Simulation summary

## ordered MgS0.6Se0.4 (R3m, rhombohedral)
DFT-PBE results
ΔHf: -1.34 eV/atom

## WOS (Cmmm, orthorhombic)
DFT-PBEsol results
ΔHf: -1.09 eV/atom

## HfWS5 (I4mm)
DFT (LDA) results
remark: doubtful: it includes the strain energy of another functional's geometry
ΔHf: -0.54 eV/atom

## PbSi5N8 (Pm)
DFT (LDA) results
ΔHf: -0.95 eV/atom

## HfGeSi2O8 (P3m1, trigonal)
DFT (LDA) results
ΔHf: -2.73 eV/atom

## SnHfSi2O8 (Pmmm, orthorhombic)
DFT (LDA) results
ΔHf: -2.93 eV/atom

## ordered Sr0.5Ca0.5F2 (Fd-3m, cubic)
WC results
remark: doubtful: it includes the strain energy of another functional's geometry
ΔHf: -3.92 eV/atom

## Au2GaAl3 (Pmmm)
PBE+D3(BJ) results
ΔHf: -0.07 eV/atom

## NiV2 (Fm-3m, cubic)
AM05 results
ΔHf: 0.56 eV/atom

## Tm3Mn2C6 (P63/m)
DFT-PBE results
ΔHf: -0.29 eV/atom

## KBiTi2O6 (I-42m)
DFT-PBEsol results
ΔHf: -2.50 eV/atom

## LiInO2 (P-6m2)
DFT-PBE results
ΔHf: -1.67 eV/atom

## LuCo3P2 (P6/mmm, hexagonal)
DFT-PBE results
ΔHf: -0.79 eV/atom

## RuPd (R-3m, rhombohedral)
DFT-PBE results
ΔHf: 0.22 eV/atom

## Pb2GeSiO8 (Cmm2, orthorhombic)
r²SCAN+D3(BJ) results
remark: doubtful: it includes the strain energy of another functional's geometry
ΔHf: -1.63 eV/atom

## Cs4F2ICl (P4/mbm, tetragonal)
DFT (LDA) results
remark: doubtful: it includes the strain energy of another functional's geometry
ΔHf: -2.33 eV/atom

## K6NCl3 (Fm-3m, cubic)
PBE+D3 results
remark: doubtful: it includes the strain energy of another functional's geometry
ΔHf: -1.10 eV/atom

## CrB-type calcium monosilicide (Cmcm, orthorhombic)
DFT-PBE results
ΔHf: -0.54 eV/atom
lab value: formation enthalpy -99.2 kJ/mol (give or take 0.023, at 298 K, from vapour pressures by Knudsen effusion)

## scandium niobate (ScNbO4) (Cmmm, orthorhombic)
DFT-PBE results
ΔHf: -3.17 eV/atom

## AlB2Sb3 (P-6m2)
PBEsol+D3(BJ) results
remark: doubtful: it includes the strain energy of another functional's geometry
ΔHf: 0.58 eV/atom

## V3Cu3Sn2 (P-6m2, hexagonal)
DFT-PBE results
ΔHf: 0.07 eV/atom

## In2AlP3 (P3m1)
DFT-PBE results
remark: doubtful: it includes the strain energy of another functional's geometry
ΔHf: -0.32 eV/atom

## TaNbCN (P3m1, trigonal)
PET-MAD-S 1.6 (machine-learned potential) results
ΔHf: -0.53 eV/atom

## Ga2AlN3 (P3m1), P3m1 order with 17% unlike pairs
optB88-vdW results
remark: doubtful: it includes the strain energy of another functional's geometry
ΔHf: -1.08 eV/atom